First-principles data

N3NbTa5 (Cm, No. 8), (001) plane strained biaxially by +2% by DFT-PBE -> density of states within about 0.2 eV of the Fermi energy 0.358 states/eV per atom, E(ε) − E(0) 15.63 meV atom⁻¹, average in-plane normal stress (+ tensile, − compressive) 9.025 GPa
AlBGaN3 (P3m1, No. 156), external pressure of 5 GPa by DFT-PBEsol -> frequency of the lowest Γ-point optical mode (negative values denote imaginary frequencies) 136.3 cm-1
HfO6Sr2Zr (Amm2, No. 38), external pressure of 4 GPa by GW (G₀W₀@PBE) -> calculated E_gap 5.14 eV
CoOPtSe (R3m, No. 160) by DFT-PBEsol -> average electron speed at the Fermi level 2.836 10⁵ m/s
CuS3Ta (Pnma, No. 62), (001) plane strained biaxially by +1.2% by PW91 -> electron effective mass m* 0.98 mₑ
O6Pb2SnTi (Fm-3m, No. 225), (001) plane strained biaxially by -1.5% by DFT-PBE -> electron effective mass m* 0.27 mₑ
MgSe3Zn2 (P3m1, No. 156) by DFT-PBEsol -> ΔHf -0.83 eV per atom
MgSe2Zn (R3m, No. 160) by DFT-PBE -> volume 25.2 Å³/atom
CdHfIn2O6 (P-6m2, No. 187) by WC (remark: doubtful: it includes the strain energy of another functional's geometry) -> ΔHf -1.83 eV per atom
Zr4SSe7, sheet, -1.5% biaxial strain in its plane by DFT (r2SCAN) -> E_vac − E_VBM 5.92 eV
B27 SiTi, uniaxial [100] strain of -1% by MACE-MPA-0 (machine-learned potential) -> volume 14.7 Å³/atom
HfO6Sn2Zr (P4/mmm, No. 123) by AM05 (remark: doubtful) -> mh* (harmonic average over directions) 0.385 mₑ
GaLaO3 (I4/mcm, No. 140) by DFT-PBE -> volume 12.1 Å³/atom [observed: GaLaO3 (Pnma): volume 11.78 Å³/atom (diffraction)]
ScAgTe2 (R3m) by mBJ -> electron effective mass m* 0.63 mₑ
CSi6Sn (R3m, No. 160) by MACE-MPA-0 (machine-learned potential) -> frequency of the lowest Γ-point optical mode (negative values denote imaginary frequencies) 90.00 cm-1
GeO8Si2Ti (P3m1, No. 156), using the SnGeSi2O8 cell parameters by PBE0 -> calculated minimum direct band gap 6.877 eV
PtS2, 2D sheet, biaxially strained in plane by +4.8% by PET-MAD-S 1.6+D3(BJ) (machine-learned potential) (remark: without LO-TO splitting) -> top zone-centre optical mode 322 cm-1
Al3NiRhRu (P4mm, No. 99) by MACE-MPA-0 (machine-learned potential) -> polycrystalline shear modulus in the Voigt-Reuss-Hill approximation 104.0 GPa, Young's modulus E in the Hill approximation 262.5 GPa, C11 311.2 GPa, C12 126.2 GPa, C13 116.8 GPa, C33 316.2 GPa
CaO6SrTiZr (F-43m, No. 216), using the SrCaHfZrO6 cell parameters by DFT (r2SCAN) -> mean distance to the closest neighbouring atom 2.190 Å, avg. NN distance at the Ti site (6 neighbors) 1.997 Å
AsPS3 (C2/m, No. 12) by DFT (LDA) (remark: doubtful: it includes the strain energy of another functional's geometry) -> ΔHf -0.19 eV per atom
SSeZn2 (P-4m2, No. 115) by revPBE+D3(BJ) -> C33 95.53 GPa, C44 40.78 GPa, Poisson's ratio (Voigt–Reuss–Hill average) 0.324, aggregate compressional wave velocity VP 4.796 km/s, transverse sound velocity vt of the polycrystalline aggregate 2.447 km/s, Debye temperature from elastic constants 297.1 K
Ge5Si3 (P3m1), +1.5% biaxial strain in the (0001) plane, other dimensions held by GFN1-xTB (tight binding) (remark: without LO-TO splitting) -> top zone-centre optical mode 310 cm-1
GeSiW (C2/m, No. 12) by LAK -> density of states within about 0.4 eV of the Fermi energy 0.128 states/eV per atom
Ag3Li3Sn2 (Pmm2, No. 25), +2% biaxial strain parallel to (001), zero out-of-plane strain by DFT (r2SCAN) -> density of states within about 0.2 eV of the Fermi energy 0.258 states/eV per atom, E(ε) − E(0) 5.475 meV atom⁻¹, average in-plane normal stress (+ tensile, − compressive) 2.321 GPa
Zn2AsF (R3m) by DFT-PBEsol -> frequency of the lowest Γ-point optical mode (negative values denote imaginary frequencies) -64.44 cm-1
zinc-blende AsGa (F-43m, No. 216), (110) plane strained biaxially by +1% by HSE06@PBE -> calculated E_gap 1.05 eV [observed: unstrained AsGa (cubic, F-43m): band gap 1.4 eV (298 K)]
S3Se5Sn4 (P3m1, No. 156) by DFT (r2SCAN) -> calculated E_gap 0.00 eV
GaIn3Se4 (P3m1, No. 156) by MACE-MPA-0+D3(BJ) (machine-learned potential) -> frequency of the lowest Γ-point optical mode (negative values denote imaginary frequencies) 17.42 cm-1
quartz-type GeO2, (0001) plane strained biaxially by +3% by GW (G₀W₀@PBEsol) -> calculated E_gap 5.91 eV [observed: unstrained GeO2 (hexagonal, quartz type, P3121): band gap 6.6 eV]
RuFeNiAl (F-43m), -0.8% uniaxial strain along [111] by DFT-PBE -> density of states within about 0.2 eV of the Fermi energy 0.808 states/eV per atom, average electron speed at the Fermi level 2.369 10⁵ m/s, spin polarization P close to the Fermi level -64.00 %, maximum site-projected spin moment 2.916 Bohr magnetons, E(ε) − E(0) 0.844 meV atom⁻¹, uniaxial stress (tension positive) -2.489 GPa
As2BSb (P3m1, No. 156) by PET-MAD-S 1.6 (machine-learned potential) (remark: doubtful: it includes the strain energy of another functional's geometry) -> ΔHf 0.31 eV per atom
ZnAl (Pm-3m) by PET-OMat-S (machine-learned potential) -> volume 16.2 Å³/atom